Calculated properties

PBE+D3(BJ) predicts that WMoS2Se2 (#156) (+2% (0001) biaxial strain) has a strain normal to the (0001) plane of -0.696 %.
PW91 gives A15 Nb3Si (Pm-3n) a volume of 16.8 Å³/atom. When Nb3Si (Pm-3m) is measured, the volume is 18.79 Å³/atom (diffraction).
LDA gives WMo3N2 (C2/m) a lattice constant a of 9.084 Å, a lattice constant b of 4.193 Å, a lattice constant c of 8.326 Å, a density of 11.77 g/cm³, a mean distance to the nearest neighbour of 2.088 Å and a β of the conventional cell of 117.3 °.
r²SCAN+D3(BJ) gives TeI2 (#136) a density of 4.294 g/cm³, a mean distance to the nearest neighbour of 2.986 Å, a lattice constant a of 8.488 Å, a lattice constant c of 4.094 Å and a mean distance from the Te site to its 4 nearest neighbours of 2.986 Å.
LDA predicts that cubic SrTiO3 has a volume of 11.5 Å³/atom. Measurements on SrTiO3 (Pm-3m) find a volume of 11.91 Å³/atom (diffraction).
r2SCAN predicts that Ti2CSn MAX phase (#194) (shear strain of +2.25% between the [11-20] and [1-100] directions) (remark: doubtful: the k-mesh, or the interpolation on it, may be too coarse) has a density of states within about 0.2 eV of the Fermi level of 0.445 states/eV per atom.
PBEsol gives Ta2NbN3 (#174) a lattice constant a of 5.187 Å, a lattice constant c of 2.896 Å, a density of 12.22 g/cm³, a mean distance to the nearest neighbour of 2.074 Å, a shortest distance from Ta to its first shell of neighbours of 2.033 Å and a longest distance from Ta to its first shell of neighbours of 2.150 Å.
MACE-MPA-0 (machine-learned potential) predicts that ScBiAl2O6 (#146) has a lowest optical phonon at the zone centre (negative if imaginary) of 142.5 cm⁻¹.
PBEsol predicts that InAlSb2 (P-4m2) has a calculated band gap of 0.48 eV.
PBE gives HgRuP2 (#160) (3 GPa) a density of states within about 0.2 eV of the Fermi level of 0.767 states/eV per atom and a mean Fermi velocity of 3.860 10⁵ m/s.
SevenNet-0 (machine-learned potential) predicts that Pt6Ge2Si (#189) has a lowest optical phonon at the zone centre (negative if imaginary) of -57.94 cm⁻¹.
PBEsol gives BaMnPAs (I4/mmm) (at 1 GPa) (remark: doubtful) a density of states within about 0.2 eV of the Fermi level of 0.465 states/eV per atom.
PBEsol gives Ag3Cu5O4 (Cm) (+1.5% biaxial strain in the (001) plane) (remark: doubtful: the gap is so narrow that the bands may be inverted) an electron effective mass of 0.75 m_e.
PBEsol predicts that CdHgSSe (#156) (-2% (0001) biaxial strain) (remark: without LO-TO splitting) has a highest zone-center phonon of 264 cm-1.
LDA predicts that rock-salt TaC has a formation energy of -0.68 eV/atom. In experiments on it, the formation enthalpy is -146.5 kJ/mol (298 K).
HSE06@PBE gives InAlO3 (#161) (+2% biaxial strain in (0001), no Poisson relaxation) a calculated smallest direct gap of 3.532 eV.
PBE+D3(BJ) gives TaWMo2Se8 (Pmm2) a longest distance from Ta to its first shell of neighbours of 2.568 Å.
PET-OMat-S (machine-learned potential) gives LiIrIn2 (#225) a formation energy of -0.33 eV/atom.
PBEsol gives ScInSi2O7 (#15) an energy relative to the C2 order of 0.725 meV/atom.
PBE+D3(BJ) predicts that Na6CO (#187) (remark: doubtful: it includes the strain energy of another functional's geometry) has a formation energy of 0.15 eV/atom.
PBEsol gives PbGe (#216) a volume of 32.0 Å³/atom.
r2SCAN gives CrS2 (#164) a magnetic moment of 0.71 μB/atom.
PBE+D3(BJ) predicts that WNb3S7Se (#156) (1.5 GPa) (remark: doubtful) has a density of states within about 0.4 eV of the Fermi level of 0.532 states/eV per atom.
vdW-DF-cx gives wurtzite MgTe a calculated smallest direct gap of 2.526 eV. As measured, it has a band gap of 3.49 eV (β, wurtzite, direct).